Simulation summary

Calculations on ordered In0.5Al0.5Sb [P3m1] (uniaxial strain ∥ [11-20]: +1.5%) with r²SCAN yield a calculated band gap of 0.7 eV.

With HSE06@PBE, we obtain for wurtzite MgTe ((0001) plane strained biaxially by -4.5%) a calculated band gap of 3.1 eV. Experiment gives unstrained MgTe (β, wurtzite, P63mc) a band gap of 3.49 eV (direct).

With GW (G0W0@PBE), we obtain for InGa3O6 [R3] a calculated band gap of 3.8 eV. As measured, In0.5Ga1.5O3 (alloy, monoclinic beta-Ga2O3 type (dominant), C2/m) has a band gap of 4.55 eV (film).

Calculations on LiCuS [P63/mmc] (+2% biaxial strain in the (0001) plane) with LDA (VWN) yield a calculated band gap of 0.6 eV. In experiments on LiCuS (phase not stated), the optical gap is 2.0 eV (assuming indirect transition, sputtered film, optical transmission and reflection).

Calculations on InB5N6 [Amm2] with GFN1-xTB (tight binding) (remark: doubtful: it relaxed to a cell whose proportions differ from the given one's by over 8%) yield a calculated band gap of 0.9 eV.

Calculations on PbRu2SnO6 [P4/mmm] (pressurized to 8 GPa) with GGA-PBEsol yield a calculated band gap of 0.0 eV.

Calculations on InGaAlAs3 [P3m1] (lattice fixed to that of InGaAlP3) with HSE yield a calculated band gap of 1.4 eV.

Calculations on Cd2MgSe3 [P3m1] with r²SCAN0 yield a calculated band gap of 3.0 eV.

Calculations on CuZnS2 [P-4m2] with GGA-PBE yield a calculated band gap of 0.0 eV.

Calculations on La2FeTiO6 [P4/mmm] (pressurized to 3 GPa) with AM05 yield a calculated band gap of 0.0 eV.

Calculations on PbSb4Te7 [P-3m1] with HSE03 (remark: doubtful: the step to a band edge, which was taken from another method's bands, may not hold here) yield a calculated band gap of 0.2 eV.

With r²SCAN+rVV10, we obtain for MgGe2ZrO5 [P3m1] a calculated band gap of 1.3 eV.